Calculated properties

BaPt<sub>3</sub>Cu<sub>2</sub> (space group No. 191) by PBEsol => bulk modulus 147 GPa
CsGaSbH (space group P3m1) by r2SCAN => average volume per atom 28.6 Å³/atom
orthorhombic diantimony triselenide (space group No. 62), (010) plane strained biaxially by -3% by TASK => computed lowest direct bandgap 1.442 eV [measured: unstrained Sb2Se3 (orthorhombic, Pnma): smallest direct gap = 1.17 eV (298 K)]
PtRhAl<sub>2</sub> (space group No. 225) by TM => DOS near E<sub>F</sub> (about ±0.2 eV) 0.649 states/eV per atom, mean Fermi speed 4.726 10⁵ m/s
MnCo<sub>4</sub>Ga<sub>3</sub> (space group No. 166), (0001) plane strained biaxially by -1.2% by PBEsol => lowest q = 0 optical phonon frequency ν<sub>opt</sub> (minus sign if imaginary) 138.3 cm-1
ordered Sr<sub>0.5</sub>Ca<sub>0.5</sub>I<sub>0.25</sub>Br<sub>1.75</sub> (space group No. 8) by HSE06+D3(BJ) (remark: without LO-TO splitting) => highest-frequency Γ mode without LO–TO splitting 222 cm-1
CaCuPtSi<sub>2</sub> (space group No. 119) by HSE06 => computed bandgap 0.00 eV
stannic selenide (space group No. 122) by PET-OMat-S+D3(BJ) (machine-learned potential) (remark: doubtful: it relaxed to a cell whose proportions differ from the given one's by over 8%) => average volume per atom 29.6 Å³/atom [measured: SnSe2 (P-3m1): volume = 25.73 Å³/atom (diffraction)]
trimagnesium dinitride (space group No. 167), uniaxial ε_[0001] = +1%, ε<sub>⊥</sub> = 0 by DD-PBE0 => computed lowest direct bandgap 2.342 eV [measured: unstrained Mg3N2 (Ia-3): band gap = 2.8 eV]
RbMg<sub>4</sub>Sb<sub>3</sub> (space group No. 123), under an applied pressure of 2 GPa by PBEsol => lowest q = 0 optical phonon frequency ν<sub>opt</sub> (minus sign if imaginary) 58.58 cm-1
Os<sub>4</sub>Al<sub>3</sub>Si (space group No. 123) by HISS => lowest q = 0 optical phonon frequency ν<sub>opt</sub> (minus sign if imaginary) 72.93 cm-1
WRu<sub>2</sub>Ni (space group No. 123), uniaxial strain ∥ [001]: +1% by r2SCAN (remark: without LO-TO splitting) => highest-frequency Γ mode without LO–TO splitting 234 cm-1